W2SSe3 (space group P3m1) by PBE+D3(BJ) -> volume 19.2 Å³ per atom
Bi (space group Im-3m, #229) by LDA -> volume 30.1 Å³ per atom [experimental value: Bi (R-3m): volume 35.38 Å³/atom (diffraction)]
Zn2AsI (space group R3m, #160), P = 2 GPa by LDA -> volume 24.0 Å³ per atom
Al2CS (space group R3m, #160), uniaxial strain ∥ [11-20]: +2% by PET-OMAD-S (machine-learned potential) -> volume 15.5 Å³ per atom
ordered Ga0.5Al0.5N (space group Pmn21, #31) by LDA -> volume 10.7 Å³ per atom
ordered CdS0.5Se0.5 (space group P-6m2, #187) by SevenNet-0 (machine-learned potential) -> volume 22.6 Å³ per atom
Ti2IrPtSi4 (space group Pm, #6) by SCAN -> volume 14.0 Å³ per atom
ZnB2CSi (space group Pmn21, #31), P = 6 GPa by LDA -> volume 10.8 Å³ per atom
W2Al5N7 (space group P-6m2) by PBEsol -> volume 9.3 Å³ per atom
TaCrN2 (space group P3m1, #156) by PBE -> volume 11.8 Å³ per atom
B2 NiMn, uniaxial strain ∥ [111]: -4.5% by LDA -> volume 11.1 Å³ per atom [experimental value: unstrained NiMn (Pm-3m): volume 13.23 Å³/atom (diffraction)]
L11 PtCu by EAM (force field) -> volume 12.8 Å³ per atom